Computed values

O₅Sr₃V [P4/ncc]; HSE; computed Eg^dir: 2.58 eV
melilite-type Ba₂Ge₂MgO₇; HSE; computed Eg^dir: 5.66 eV; theoretical density: 4.71 g/cm3; signed distance to the hull of all other phases (positive above): -19 meV atom⁻¹
O₇SnV₂ [Pa-3]; HSE; computed Eg^dir: 4.28 eV
monoclinic CaO₆Sr₂W; HSE; computed Eg^dir: 4.75 eV; theoretical density: 5.94 g/cm3; signed distance to the hull of all other phases (positive above): -36 meV atom⁻¹ [measured: band gap = 3.51 eV (double perovskite, powder, optical gap quoted from earlier work)]